RhAu2Zn4 (I4/mmm); sX-LDA; near-Fermi-level density of states (DOS, window half-width ≈ 0.2 eV): 0.206 states/eV per atom
ordered Ba0.5Ca0.5BiO2I (Amm2); DFT-LDA; calculated direct band gap: 3.021 eV
L12 Ni3Au; DFT (PBEsol); Debye temperature from elastic constants: 369.3 K
GaAl2Zn6V3 (C2/m); hybrid DFT (HSE06); calculated band gap Eg: 0.00 eV
Ga3Al3InP4Sb3 (Cm); DFT (PBEsol); calculated band gap Eg: 0.26 eV
LiBrF2 (R-3m); hybrid DFT (HSE06); density: 3.378 g/cm3; mean nearest-neighbor separation: 2.041 Å; lattice parameter along the a axis: 3.493 Å; c: 17.42 Å; ⟨dNN⟩ (Li site, 6-fold coordination): 2.217 Å
Na4Au2PBi (Amm2); PET-OMat-S (machine-learned potential); softest optical mode frequency at q = 0 (negative if unstable): 30.83 cm-1
ordered Ga0.5In0.5As0.5Sb0.5 (P3m1), (11-20) biaxial strain, ε = +0.75%; DFT (r2SCAN); mean atomic volume: 29.0 Å3/atom
monoclinic zirconium(IV) oxide (P21/c), [010] axis strained uniaxially by -2.4%; DFT (r2SCAN); mean atomic volume: 11.8 Å3/atom [measured: unstrained ZrO2 (P21/c): volume = 11.73 Å³/atom (298 K, diffraction)]
ZnCdSe2 (P3m1), 1 + 1 superlattice; DFT (PBEsol); mean atomic volume: 25.2 Å3/atom
MgCd2ZnSe4 (P-42m); hybrid DFT (HSE06); enthalpy of formation: -0.95 eV per atom
Cs3RbLi2P2 (Pm), +1.5% uniaxial strain along [100]; DFT (r2SCAN); strain energy: 0.195 meV/atom; uniaxial stress (tension positive): 0.110 GPa